Computed values

Au<sub>2</sub>CdGeS<sub>3</sub>Te (space group Cm) by DFT-r2SCAN => highest zone-centre vibration of the computed cell 366.7 cm⁻¹
Pd<sub>2</sub>Ni<sub>4</sub>AgAuSn<sub>4</sub> (space group Immm) by AM05 (remark: doubtful: it includes the strain energy of another functional's geometry) => formation energy -0.2 eV per atom
CsIn<sub>4</sub>I<sub>5</sub> (space group I4/m) by r2SCAN+rVV10 => hole mass (harmonic mean over directions) 0.588 m_e
ZrPd2Cu (space group I4/mmm) by MACE-MPA-0 (machine-learned potential) (remark: without LO-TO splitting) => highest zone-center phonon 180 cm⁻¹
Rb<sub>2</sub>AlGaSiGe (space group Cm) by PET-MAD-S 1.6 (machine-learned potential) => bulk modulus 33 GPa
Pb<sub>2</sub>MgSn<sub>2</sub>S<sub>5</sub> (space group R-3m) by DFT-r2SCAN => density 5.763 g/cm³, mean distance to the nearest neighbour 2.857 Å, lattice constant a 4.068 Å, lattice constant c 50.45 Å, mean distance from the Mg site to its 6 nearest neighbours 2.721 Å
Pb<sub>2</sub>SrS<sub>3</sub> (space group Immm) by DFT-PBEsol => electron effective mass 0.25 electron masses
Ti<sub>2</sub>Pt<sub>2</sub>GeSi (space group R3m), -3% biaxial strain parallel to (0001) by DFT-r2SCAN => lattice constant a 4.051 Å, lattice constant c 41.95 Å, density 9.805 g/cm³, mean distance to the nearest neighbour 2.510 Å, shortest distance from Ge to its first shell of neighbours 2.524 Å, longest distance from Ge to its first shell of neighbours 2.612 Å
MgZn7SSe7 (space group P3m1) by DFT-PBEsol => formation energy -0.7 eV per atom
MoPt2 (space group Immm), -1.6% biaxial strain in the (100) plane by PET-OMat-S (machine-learned potential) (remark: without LO-TO splitting) => highest zone-center phonon 189 cm⁻¹
Sr2Mg2PdPtSi4 (space group C222), +2.25% biaxial strain in the (100) plane by PET-OMat-S (machine-learned potential) => energy relative to the unstrained cell 9.337 meV/atom, mean in-plane stress, positive in tension 3.299 GPa
chalcopyrite AgGaSe<sub>2</sub> by LAK => volume 26 Å³ per atom; vs lab value: volume = 24.42 Å³/atom (diffraction)
In4BiSb3 (space group P-43m), +0.8% uniaxial strain along [001] by DFT-r2SCAN (remark: without LO-TO splitting) => highest zone-center phonon 168 cm⁻¹
monoclinic InGaAl2N4 (space group No. 8) by DFT-r2SCAN => density 5.173 g/cm³, mean distance to the nearest neighbour 1.921 Å, lattice constant a 10.68 Å, lattice constant b 3.212 Å, lattice constant c 5.595 Å, β of the conventional cell 100.1 °
GaSc<sub>4</sub>N<sub>5</sub> (space group Imm2) by DFT-PBEsol => transverse speed of sound in a polycrystal 3.449 km/s, elastic Debye temperature 484.3 K
B1 CaO, +2% biaxial strain parallel to (110) by mBJ => calculated smallest direct gap 5.484 eV; vs lab value: unstrained CaO (Fm-3m): smallest direct gap = 7.08 eV (assigned to Γ though others put the least direct gap at X, at an unstated temperature)